Computed values

PBEsol gives L12 Fe3Ge (-1.5% uniaxial strain along [110]) a total magnetic moment per atom of 1.6 μB per atom. As measured, unstrained Fe3Ge (cubic, Pm-3m) has a saturation moment per atom of 1.65 μB.

r2SCAN predicts that TiV3O6 [R3] has a total magnetic moment per atom of 0.2 μB per atom.

PBE+U gives Sr2IrNiO6 [I4/m] a total magnetic moment per atom of 0.0 μB per atom.

MS2 gives D019 Fe3Sn [P63/mmc] (spins ferromagnetic) a total magnetic moment per atom of 1.8 μB per atom. In the lab, Fe3Sn (P63/mmc) shows a saturation moment per atom of 1.7 μB (single crystal, 2 K, SQUID magnetometry).

PBEsol predicts that alpha-Fe2O3 [R-3c] has a total magnetic moment per atom of 0.0 μB per atom. Experimentally, it has a saturation moment per atom of 0.002 μB (α (hematite), in a saturating field, along perpendicular to [111], weak ferromagnetic moment of canted antiferromagnet).

r2SCAN+rVV10 gives BiNi [P63/mmc] (on the lattice of BiPd) a total magnetic moment per atom of 0.0 μB per atom.

PBE gives Ni5Co3Al8 [Pmmm] (on the lattice of Ru5Co3Al8) a total magnetic moment per atom of 0.1 μB per atom.

HSE06 gives ZnNi2O4 [Fd-3m] a total magnetic moment per atom of 0.3 μB per atom.

PBE predicts that Tl2AuNiSn2 [Pna21] has a total magnetic moment per atom of 0.0 μB per atom.

PBE predicts that K2AuFeH6 [P4/mmm] has a total magnetic moment per atom of 0.2 μB per atom.

r2SCAN gives BaMn2As2 [I4/mmm] (+3% biaxial strain in the (110) plane) a total magnetic moment per atom of 0.0 μB per atom.

r2SCAN predicts that NdPd2Si2 [I4/mmm] (+2.4% biaxial strain in the (001) plane, other dimensions held) has a total magnetic moment per atom of 0.7 μB per atom.